Simulation summary

## ordered Mg<sub>0.4</sub>Cd<sub>0.4</sub>Zn<sub>0.2</sub>S<sub>0.6</sub>Se<sub>0.4</sub> (Cm)
r2SCAN results
mean atomic volume: 24.3 Å³ per atom

## MgLa<sub>2</sub>SnO<sub>6</sub> (magnesium lanthanum tin oxide) (R-3)
HSE06 results
mean atomic volume: 12.8 Å³ per atom

## TaPd3 (Pmmn)
EAM (force field) results
mean atomic volume: 15.8 Å³ per atom
expt.: TaPd3 (I4/mmm): volume 15.01 Å³/atom (diffraction)

## CdPb<sub>5</sub>S<sub>6</sub> (cadmium lead sulfide) (C2/m)
r2SCAN results
mean atomic volume: 25.6 Å³ per atom